Formula & Symmetry & Case & Method & Mean atomic volume [Å³/atom] & experiment \\
\hline
akimotoite (MgSiO3) & R-3 & at 3 GPa & PBEsol & 8.7 & MgSiO3 (R-3) at ambient pressure: volume 8.75 Å³/atom (diffraction) \\
hcp lutecium & - & - & PBEsol & 27.5 & volume 29.50 Å³/atom (diffraction) \\
B1 rubidium fluoride & - & - & PBEsol & 22.1 & volume 22.43 Å³/atom (diffraction) \\
Heusler Ni$_{2}$SnTi & - & - & MACE-MPA-0 (machine-learned potential) & 14.3 & volume 14.11 Å³/atom (diffraction) \\
K2Te & Fm-3m & - & PET-OMAD-S (machine-learned potential) & 44.2 & volume 45.15 Å³/atom (diffraction) \\
aluminium arsenide & - & -2% (111) biaxial strain & MS2 & 22.3 & unstrained AlAs (F-43m): volume 22.67 Å³/atom (diffraction) \\
trigonal Ga$_{2}$InN$_{3}$ & P3m1 & - & PBEsol & 12.7 & - \\
rhombohedral Al4C3 & R-3m & - & PET-OMAD-S (machine-learned potential) & 11.5 & volume 11.42 Å³/atom (diffraction) \\
D022 TiAl3 & I4/mmm & +1.5% biaxial strain in the (001) plane & PBE & 16.3 & - \\
1T-lithium titanium disulfide & - & +0.8% (11$\bar{2}$0) biaxial strain & r2SCAN & 16.1 & unstrained LiTiS2 (P-3m1): volume 16.03 Å³/atom (diffraction) \\
tetragonal MoRu$_{2}$ & I4/mmm & - & PBE & 14.6 & - \\
8H-carborundum & - & initial symmetry P63mc, configuration 1 & GFN1-xTB (tight binding) & 11.3 & volume 10.34 Å³/atom (8-layer polytype, diffraction) \\